According to r2SCAN+rVV10, cubic Na$_{2}$S has a volume of 23 Å³ per atom. In experiments on it, the volume is 23.39 Å³/atom (diffraction). According to DFT (PBEsol), Heusler InLuPd$_{2}$ has a volume of 18 Å³ per atom.